Calculated properties

C-type yttrium oxide by PBEsol, at 300 K with vibrations, on the crystal relaxed again in that → volume 14.8 Å³/atom; vs measured: volume 14.87 Å³/atom (diffraction)
Y-124 (Y124) by DFT (PBE) → volume 13.8 Å³/atom; vs measured: volume 13.47 Å³/atom (diffraction)
B2 cesium auride by optB88-vdW → volume 38.5 Å³/atom; vs measured: volume 38.71 Å³/atom (diffraction)
monoclinic Ni3Ta by r2SCAN-L → volume 12.2 Å³/atom; vs measured: Ni3Ta (Pmmn): volume 12.22 Å³/atom (diffraction)